Simulation summary

CaPd2Ge2 [I4/mmm], (100) surface, 6.5 Å film by PET-OMat-S (machine-learned potential) => surface energy 0.9 J/m2
ordered Sn0.5Si0.5O2 [#20] by HSE06 hybrid DFT => calculated band gap 4.9 eV
MgO, thin (001)-oriented layer, t ≈ 8 Å, outermost Mg atoms replaced with Ni by r2SCAN meta-GGA => net magnetic moment 0.5 μB/atom
PtPdSi [#119], V_Pd (q = 0), 24-atom cell, chemical potentials of the pure elements by r2SCAN meta-GGA => formation energy 1.6 eV
ordered PdSi0.25Ge0.75 [#107] by r2SCAN meta-GGA => lattice constant a 4.915 Å, lattice constant c 10.17 Å, density 9.075 g/cm³, mean distance to the nearest neighbour 2.520 Å, mean distance from Pd to its 6 nearest neighbours 2.586 Å
ordered MgSn0.25Ge0.25Si0.5O3 [#1] by HSE06@PBE => calculated band gap 4.7 eV
Bi2Te3 [#166], two-dimensional structure, 2-layer stack by PBE+D3(BJ) => ionization energy 5.0 eV; vs expt.: Bi2Te3 (R-3m): ionisation energy 5.3 eV (photoemission threshold)
ordered Ta0.5Nb0.5S4 [#89] by r2SCAN meta-GGA => density 4.671 g/cm³, mean distance to the nearest neighbour 2.246 Å, lattice constant a 5.533 Å, lattice constant c 6.160 Å, mean distance from Ta to its 8 nearest neighbours 2.561 Å, mean distance from Nb to its 8 nearest neighbours 2.569 Å
ordered Hf0.5Ti0.5O2(100) [#12], 15.0 Å thick layer by PW91 => electron affinity 4.1 eV
Pt5InP [#123] by revPBE => density of states within about 0.4 eV of the Fermi level 0.247 states/eV per atom
ordered Mg0.5Cd0.5Se(11-20) [#156], 10.7 Å thick layer by DFT (PBEsol) => calculated band gap 1.9 eV
3R-MoS2, two-dimensional structure, 2-layer stack by PBE+D3(BJ) => cleavage energy 0.5 J/m2
Cs3K9Zn2Se8 [Cm] by PET-OMat-S (machine-learned potential) => volume 36 Å³/atom
CdMn3Te4(10-10) [#164], 3.7 Å thick layer by r2SCAN meta-GGA (remark: not the ground state) => net magnetic moment 1.6 μB/atom
ordered Ga0.375Al0.625Sb0.875As0.125 [#1] by r2SCAN meta-GGA => mean distance from As to its 4 nearest neighbours 2.521 Å
Cr3Si(110) [#225], 6.0 Å thick layer by DFT (PBE) (remark: doubtful: it includes the strain energy of another functional's geometry) => surface energy 2.4 J/m2
CrVO4 [I41md], (110) surface, 6.8 Å film by DFT (PBE) => mean distance to the nearest neighbour 1.811 Å, distance between the film's outermost nuclei 6.405 Å, shortest distance between two atoms 1.716 Å
Na6Cl5I [Cmmm] by DFT (PBEsol) => lattice constant a 5.790 Å, lattice constant b 17.16 Å, lattice constant c 5.783 Å
RbMnTe2 [I-4m2], (100) surface, 8.6 Å film by PET-OMat-S (machine-learned potential) => surface energy 0.2 J/m2
HfTi2N3(110) [#139], 4.3 Å thick layer by DFT (PBEsol) => mean distance to the nearest neighbour 2.076 Å, distance between the film's outermost nuclei 2.267 Å, shortest distance between two atoms 2.059 Å
rutile SnO2(110) [#136], 10.1 Å thick layer by HSE06@PBE => electron affinity 6.4 eV; vs expt.: SnO2 (P42/mnm): electron affinity 4.8 eV
Hf3NbN4(100) [#12], 15.5 Å thick layer by DFT (PBE) => surface energy 2.5 J/m2
AuCu2Sn3 [Cm] by DFT (PBE) => lattice constant a 12.85 Å, lattice constant b 4.289 Å, lattice constant c 9.101 Å, β of the conventional cell 90.27 °
cubic BaZrO3 [Pm-3m], neutral Ba vacancy, 40-atom cell by DFT (PBEsol) => mean outward shift of the defect site's first shell of neighbours 0.126 Å, largest shift of a host atom 0.126 Å
Bi3Sb3Se4Te5 [#1] by HSE06 hybrid DFT => calculated widest gap near the Fermi level 0.405 eV, calculated gap between filled and empty levels 0.405 eV
WSeTe [#164] by rev-vdW-DF2 => volume 23 Å³/atom
CoPt2Ni [#47] by DFT (PBE) => volume 13 Å³/atom
ordered Na0.75Li0.25GaS2 [#81] by PET-MAD-S 1.6 (machine-learned potential) => shear modulus (Hill average) 12.28 GPa, Young's modulus (Hill average) 33.29 GPa, highest zone-centre vibration of the computed cell 372.3 cm⁻¹, Poisson's ratio (Hill average) 0.355, longitudinal speed of sound in a polycrystal 4.388 km/s, transverse speed of sound in a polycrystal 2.080 km/s
ordered W0.4Mo0.6S0.6Se1.4 [#8] by r²SCAN+D3(BJ)-ATM => calculated widest gap near the Fermi level 1.030 eV, calculated gap between filled and empty levels 1.030 eV
zinc blende BP by vdW-DF-C09 (remark: doubtful: it includes the strain energy of another functional's geometry) => formation energy -0.5 eV/atom; vs expt.: formation enthalpy -115 kJ/mol (give or take 0.024, from β-rhombohedral boron and white phosphorus, at 298 K, by fluorine combustion calorimetry)
Sn3S5Se [Cm] by PET-OMat-S+D3(BJ) (machine-learned potential) => formation energy -0.5 eV/atom
InSc5N5Sb [#156], Mg_Sc (site 5 of 5), site fraction 1/15 by DFT (PBE) => density of states within about 0.4 eV of the Fermi level 0.163 states/eV per atom